Computed values

With LDA, we obtain for cubic TaCo (space group Pm-3m) (-3% (001) biaxial strain) (remark: not the ground state; doubtful) a mean atomic volume of 13.6 Å^3/atom.
Calculations on hexagonal ZnSe (space group P6₃mc) (-0.8% uniaxial strain parallel to [11-20]) with PET-MAD-S 1.6+D3(BJ) (machine-learned potential) yield a mean atomic volume of 22.3 Å^3/atom. Experiment gives unstrained ZnSe (F-43m) a volume of 22.55 Å³/atom (diffraction).
With r2SCAN, we obtain for monoclinic Pb₃Mg₂S₅ (space group C2/m) a mean atomic volume of 23.3 Å^3/atom.
Calculations on tetragonal Pd₆SbTe₂ (space group I4mm) (-0.5% (001) biaxial strain) with r²SCAN+rVV10 yield a mean atomic volume of 18.8 Å^3/atom.